Calculated properties

At the DFT-PBEsol level, In2PAs (Fdd2) shows a length of lattice vector a of 8.463 Å, a unit-cell parameter b of 8.470 Å, a c-axis lattice parameter of 11.94 Å, a ρ_calc of 5.206 g/cm³ and a mean nearest-neighbour (NN) spacing of 2.571 Å.
According to PBE+D3(BJ), ordered MoS₀.₅SeTe₀.₅ (P3m1, no. 156) has a length of lattice vector a of 3.298 Å, a c-axis lattice parameter of 12.78 Å, a ρ_calc of 7.026 g/cm³ and a mean nearest-neighbour (NN) spacing of 2.521 Å.
According to DFT-PBEsol, Cd1 Co3 N1 (Pm3̄m, no. 221) has a length of lattice vector a of 3.787 Å, a ρ_calc of 9.269 g/cm³ and a mean nearest-neighbour (NN) spacing of 2.051 Å. Experimentally, it has a = 3.842 Å (diffraction).
According to DFT-PBEsol, HfO2 (P42/nmc) (+2% uniaxial strain along [001]) has a length of lattice vector a of 3.557 Å, a c-axis lattice parameter of 5.247 Å, a ρ_calc of 10.53 g/cm³, a mean nearest-neighbour (NN) spacing of 2.059 Å, a minimum distance from Hf to its nearest neighbors of 2.059 Å and a longest Hf bond length in the first coordination shell of 2.384 Å. Experimentally, unstrained HfO2 (tetragonal, P42/nmc) has a density of 10.1 g/cm³.
At the DFT-PBEsol level, ordered Hf₀.₅Ti₀.₅Si₂ (Amm2, no. 38) (uniaxially strained by +1.5% along [100]) shows a length of lattice vector a of 3.657 Å, a unit-cell parameter b of 3.573 Å, a c-axis lattice parameter of 13.87 Å, a ρ_calc of 6.208 g/cm³, a mean nearest-neighbour (NN) spacing of 2.538 Å and a minimum distance from Si to its nearest neighbors of 2.419 Å.
According to DFT-PBEsol, Ni3 Te2 (P2₁/m, no. 11) (+1% (001) biaxial strain) has a length of lattice vector a of 6.062 Å, a unit-cell parameter b of 3.778 Å, a c-axis lattice parameter of 7.355 Å, a ρ_calc of 8.507 g/cm³, a mean nearest-neighbour (NN) spacing of 2.510 Å and a minimum distance from Ni to its nearest neighbors of 2.477 Å. Experimentally, Ni3 Te2 (P21/m) has a = 7.538, b = 3.793, c = 6.088 Å (database entry of the structure in J. Alloys Compd. 376, on the paper's own axes).
According to DFT-PBE, ordered Sn₀.₂₅Ge₀.₇₅O₂ (Cmmm, no. 65) has a length of lattice vector a of 6.419 Å, a unit-cell parameter b of 6.513 Å, a c-axis lattice parameter of 5.999 Å, a ρ_calc of 6.152 g/cm³ and a mean nearest-neighbour (NN) spacing of 1.928 Å.
At the DFT (r2SCAN) level, AlGaAsP (Pmm2) (-2.4% biaxial strain in the (010) plane) shows a length of lattice vector a of 3.841 Å, a unit-cell parameter b of 3.994 Å, a c-axis lattice parameter of 10.87 Å, a ρ_calc of 4.035 g/cm³, a mean nearest-neighbour (NN) spacing of 2.368 Å and a minimum distance from As to its nearest neighbors of 2.402 Å.
At the DFT-PBEsol level, GeSb2S4 (I-4m2) (at 3 GPa) shows a length of lattice vector a of 5.346 Å, a c-axis lattice parameter of 10.53 Å, a ρ_calc of 4.904 g/cm³, a mean nearest-neighbour (NN) spacing of 2.638 Å and a d_avg (S site to first-shell neighbours) of 2.666 Å.
According to DFT-PBEsol, Fe2 Mn2 Ni3 Pt1 (Amm2, no. 38) (uniaxially strained by +0.5% along [100]) has a length of lattice vector a of 2.643 Å, a unit-cell parameter b of 13.92 Å, a c-axis lattice parameter of 5.166 Å, a ρ_calc of 10.36 g/cm³, a mean nearest-neighbour (NN) spacing of 2.496 Å and a minimum distance from Mn to its nearest neighbors of 2.487 Å.
At the DFT-PBE level, As1 Nb2 P2 Ta1 (Cm, no. 8) (uniaxially strained by +1% along [100]) shows a length of lattice vector a of 12.15 Å, a unit-cell parameter b of 3.370 Å, a c-axis lattice parameter of 10.14 Å, a ρ_calc of 8.404 g/cm³, a mean nearest-neighbour (NN) spacing of 2.557 Å and a minimum distance from Ta to its nearest neighbors of 2.551 Å.
At the DFT (r2SCAN) level, Pb3 Se2 Sn1 Te2 (Pm, no. 6) shows a length of lattice vector a of 4.600 Å, a unit-cell parameter b of 4.461 Å, a c-axis lattice parameter of 12.70 Å, a ρ_calc of 7.353 g/cm³, a mean nearest-neighbour (NN) spacing of 2.997 Å and a lattice parameter β (conventional cell) of 91.71 deg.